First-principles data

[PBE] Li2Zn (space group I4/mmm): cell volume per atom = 16.5 A^3/atom
[PET-MAD-S 1.6 (machine-learned potential)] ScYAlN3 (space group P3m1): c44 = 128.8 GPa, polycrystalline Poisson's ratio ν (Hill average) = 0.236, polycrystalline P-wave velocity = 8.415 km s⁻¹, vt (polycrystal) = 4.947 km s⁻¹, Debye temperature from elastic constants = 726.1 K
[PBE+U] K2NiO2 (space group I4/mmm), biaxial ε∥ = -3%, (001) plane: lowest zone-center optical phonon frequency (negative if imaginary) = 85.61 1/cm
[PBE+rVV10L] BaHgPbSe3 (space group P-6): cell volume per atom = 40.1 A^3/atom
[SCAN] GaAlNSb (space group Pmm2) (remark: doubtful: it includes the strain energy of another functional's geometry): heat of formation = -0.21 eV atom⁻¹
[SevenNet-0 (machine-learned potential)] In6P5As (space group R3) (remark: without LO-TO splitting): ω_max(Γ) = 318 1/cm
[PBE] Zr6GaSn (space group P-6m2), on the lattice of Ti6GaSn: ⟨dNN⟩ = 2.857 Å, Zr-site bond length averaged over the 12 nearest neighbours = 2.901 Å
[PET-OMat-S (machine-learned potential)] CaTl2Si2 (space group P4mm): Hill shear modulus = 19.57 GPa, isotropic Young's modulus in the Voigt–Reuss–Hill (VRH) scheme = 49.91 GPa, c11 = 55.52 GPa, c12 = 29.40 GPa, c13 = 25.74 GPa, c33 = 60.27 GPa
[WC] TiCu (space group P-6m2), under 4.5 GPa pressure: density of states N(E) averaged over approximately EF ± 0.2 eV = 1.091 states/eV per atom, ⟨vF⟩ = 2.876 10⁵ m/s
[MACE-MPA-0 (machine-learned potential)] Ru3IrO8 (space group C2/m) (remark: without LO-TO splitting): ω_max(Γ) = 606 1/cm
[PBEsol] CdMnSe2 (space group Cm), +1.5% [001] uniaxial strain: lattice parameter along the a axis = 7.190 Å, lattice constant b = 4.180 Å, unit-cell edge length c = 7.348 Å, mass per unit volume = 5.210 g/cc, ⟨dNN⟩ = 2.521 Å, shortest Cd–neighbor distance in the first coordination shell = 2.615 Å
[r2SCAN] face-centered cubic Pt, under 15 GPa pressure: lattice parameter along the a axis = 3.881 Å, mass per unit volume = 22.17 g/cc, ⟨dNN⟩ = 2.744 Å, shortest Pt–neighbor distance in the first coordination shell = 2.744 Å, longest Pt bond length in the first coordination shell = 2.744 Å, volumetric strain = -4.706 %; vs measured: Pt (cubic, Fm-3m) at ambient pressure: a = 3.92 Å; Pt (native platinum, Fm-3m) at ambient pressure: density = 21.45 g/cm³
[r2SCAN] Cu3PS4 (space group Pm), biaxial ε∥ = -1.6%, (001) plane: cell volume per atom = 17.1 A^3/atom; vs measured: unstrained Cu3PS4 (Pmn21): volume = 17.52 Å³/atom (diffraction)
[PET-MAD-S 1.6+D3(BJ) (machine-learned potential)] ordered BaZr0.5Ti0.5O3 (space group Amm2), biaxial ε∥ = +2%, (100) plane: cell volume per atom = 14.3 A^3/atom
[LDA] A-type Y2O3 (space group P-3m1): mh* (harmonic average over directions) = 0.873 m_0
[PET-OMAD-S (machine-learned potential)] CuGaSe2 (space group Pmn21): total energy with respect to the I-42d-ordered phase = 54.13 meV atom⁻¹
[PBEsol] TiCrN2 (space group P4/mmm), biaxial ε∥ = +1.2%, (110) plane: perpendicular strain ε⊥ along the (110) normal = -0.512 %
[PET-OMat-S (machine-learned potential)] TaNbC2 (space group P-6m2): cell volume per atom = 11.3 A^3/atom
[PET-OMAD-S (machine-learned potential)] Sc2InN3 (space group Immm): cell volume per atom = 11.6 A^3/atom
[PBE] Sn2Si4C5Ge (space group Pm): cell volume per atom = 13.9 A^3/atom
[MACE-MPA-0 (machine-learned potential)] AgSn3 (space group P-6m2): cell volume per atom = 25.3 A^3/atom
[MACE-MPA-0 (machine-learned potential)] ordered In0.5AlGa0.5O3 (space group R3): lowest zone-center optical phonon frequency (negative if imaginary) = 159.8 1/cm
[LDA] ordered K0.5Li0.5TaO3 (space group C2): mh* (harmonic average over directions) = 1.553 m_0
[LDA] Be2C (space group Fm-3m), biaxial ε∥ = +1.6%, (110) plane: cell volume per atom = 6.7 A^3/atom; vs measured: unstrained Be2C (Fm-3m): volume = 6.77 Å³/atom (diffraction)